{"formula": "orthorhombic W2RuFe3", "sg": "Ama2, No. 40", "case": "+1% biaxial strain parallel to (010)", "xc": "PBEsol", "remark": "doubtful", "DOS within ~0.4 eV of E_F [states/eV per atom]": 1.143, "DOS spin polarization near E_F [%]": 6.64, "largest atomic spin magnetic moment [Bohr magnetons]": 1.310, "strain energy [meV atom⁻¹]": 3.810, "mean in-plane stress (negative in compression) [GPa]": 5.086}
{"formula": "monoclinic TiPt2PdSi4", "sg": "Pm, No. 6", "case": "-3% biaxial strain parallel to (001)", "xc": "PET-OMat-S (machine-learned potential)", "volume per atom [Å3/atom]": 14.9}
{"formula": "hexagonal diamond elemental tin", "xc": "PBE", "volume per atom [Å3/atom]": 36.7, "observed": "Sn (I41/amd): volume 27.06 Å³/atom (298 K, diffraction)"}
{"formula": "monoclinic Na6VWO8", "sg": "P2, No. 3", "xc": "HSE06", "computed electronic band gap [eV]": 2.54}
{"formula": "LiRhAl2", "sg": "Fm-3m", "xc": "optB86b-vdW", "bulk modulus [GPa]": 123}
{"formula": "tetragonal YGaAl2N4", "sg": "P-42m, No. 111", "case": "uniaxial strain ∥ [001]: -0.5%", "xc": "PBEsol", "lattice parameter along the a axis [Å]": 4.610, "unit cell dimension c [Å]": 4.655, "D_calc [g/cm^3]": 4.509, "average nearest-neighbor distance [Å]": 1.969, "smallest first-neighbour distance of gallium [Å]": 1.997, "d_max from Ga to its first coordination shell [Å]": 1.997}
{"formula": "L12 Ni3Mn", "sg": "Pm-3m, No. 221", "xc": "PBE", "lattice parameter along the a axis [Å]": 3.566, "D_calc [g/cm^3]": 8.461, "average nearest-neighbor distance [Å]": 2.521, "observed": "a = 3.593 Å (diffraction)"}
{"formula": "LiAuO", "sg": "Fddd", "case": "at 10 GPa", "xc": "PBE", "d_max from Au to its first coordination shell [Å]": 2.082, "volume change [%]": -10.83}
{"formula": "cubic CsPbF3", "sg": "Pm-3m", "xc": "WC", "hole effective mass m_h* harmonically averaged over directions [mₑ]": 0.333}
{"formula": "tetragonal InGaSc2N4", "sg": "P-42m, No. 111", "case": "fixed InGaAl2N4 cell", "xc": "HSE06", "computed lowest direct band-gap energy E_dir [eV]": 3.815}
{"formula": "FeCoPt", "sg": "C2/m", "case": "+3% biaxial strain in the (100) plane, other dimensions held", "xc": "PBEsol", "average nearest-neighbor distance [Å]": 2.594, "smallest first-neighbour distance of iron [Å]": 2.582, "d_max from Fe to its first coordination shell [Å]": 2.721}
{"formula": "SrBiS2F", "case": "sheet", "xc": "LAK", "hole effective mass m_h* harmonically averaged over directions [mₑ]": 0.138}